Computed values

When In4SbBi3 [P-43m] is calculated with PBEsol, the cell volume per atom is 37 A^3/atom.
We ran mBEEF on CdBeSe2 [Cm] and found that its harmonic mean of the directional hole effective masses is 0.416 m_0.
When Hg₃Mg₃Se₂S₄ [Cm, No. 8] is calculated with r²SCAN, the enthalpy of formation is -0.9 eV per atom.
When Ba2P [I4/mmm] is calculated with r²SCAN, the enthalpy of formation is -0.9 eV per atom.
We ran r²SCAN+D3(BJ)-ATM on MoZn₃O₆ [R3, No. 146] and found that its theoretical VBM–CBM gap is 2.1 eV.
When Cd₄MgTe₅ [R3m, No. 160] is calculated with PBEsol, the cell volume per atom is 34 A^3/atom.
We ran r²SCAN on Zn₂AcPN₄ [I-42m, No. 121] (+2.25% biaxial strain parallel to (100)) and found that its cell length c is 7.252 Å, its theoretical density is 7.220 g/cm3, its ⟨d_NN⟩ is 1.885 Å, its distance from actinium to the closest atom in its first coordination shell is 2.585 Å, its largest Ac–ligand distance in the first coordination shell is 2.585 Å and its ε_zz (z normal to the (100) plane) is -1.994 %.
When CuHfP [P-6m2, No. 187] is calculated with MACE-MPA-0 (machine-learned potential), the second-order elastic constant C44 is 100.6 GPa, the Poisson's ratio from the Hill-averaged bulk and shear moduli is 0.285, the longitudinal sound velocity v_l (polycrystalline) is 5.285 km s⁻¹, the polycrystalline transverse sound velocity is 2.900 km s⁻¹ and the elastic Debye temperature θ_D is 391.6 K.
When V₂TiC [Cmcm, No. 63] is calculated with HISS+SOC, the theoretical VBM–CBM gap is 0.0 eV.
We ran r²SCAN+SOC on Rb2AcBiS4 [P2/m] (at 2 GPa) and found that its cell volume per atom is 30 A^3/atom.
When Pt₂W₃Mo₃ [C2, No. 5] is calculated with HSE06, the compression modulus is 297 GPa.
When AlLaCN₂O₂ [P3m1, No. 156] is calculated with r²SCAN, the m_e* is 1.32 m_0.
We ran LDA on Cd₄PbSe₅ [Imm2, No. 44] and found that its enthalpy of formation is -0.4 eV per atom.
When CuRu₄Ti₃ [Pmmm, No. 47] is calculated with HSE06, the theoretical VBM–CBM gap is 0.0 eV.
When TiMo2Ga9 [Fmmm] is calculated with BLYP (remark: doubtful: it includes the strain energy of another functional's geometry), the enthalpy of formation is 0.0 eV per atom.
When La3GaO [P4/mmm] is calculated with HSE06, the enthalpy of formation is -1.3 eV per atom.
We ran HISS on Ag2MgGeSe2Te2 [C2] (on the lattice of Ag2CdGeSe2Te2) and found that its theoretical minimum direct band gap is 1.412 eV.
We ran PBEsol on gadolinium sesquioxide [R-3c, No. 167] and found that its maximum zone-centre phonon frequency ω_max of the modelled cell is 558.2 cm-1 and its largest single-site spin moment (m_max) is 6.849 Bohr magnetons.
We ran r²SCAN on Sc2GaN3 [Immm] (+1.2% biaxial strain in the (001) plane) and found that its largest Ga–ligand distance in the first coordination shell is 2.273 Å and its ε_zz (z normal to the (001) plane) is -0.557 %.
When Sn7SSe5Te [R3m] is calculated with PBEsol (remark: without LO-TO splitting), the maximum zone-center phonon frequency (no LO-TO splitting) is 200 cm-1.
We ran optB88-vdW on NbSiAs [P4/nmm, No. 129] (at the lattice parameters of NbSiSb) and found that its theoretical VBM–CBM gap is 0.0 eV. When unstrained NbSiAs (P4/nmm) is measured, the band gap is 0 eV (a metal, no gap).
When InCr₂B₂ [Cmmm, No. 65] is calculated with HSE06, the enthalpy of formation is 0.3 eV per atom.
When Ir₂Nb [I4/mmm, No. 139] is calculated with PBEsol (remark: doubtful: the cell is unstable against strain in DFT), the second-order elastic constant C11 is 246.4 GPa, the second-order elastic constant C12 is 386.8 GPa, the second-order elastic constant C13 is 221.1 GPa, the second-order elastic constant C33 is 460.9 GPa and the second-order elastic constant C44 is 93.24 GPa.
We ran PET-OMat-S (machine-learned potential) on Hf2Co [I4/mcm] (remark: without LO-TO splitting) and found that its maximum zone-center phonon frequency (no LO-TO splitting) is 205 cm-1.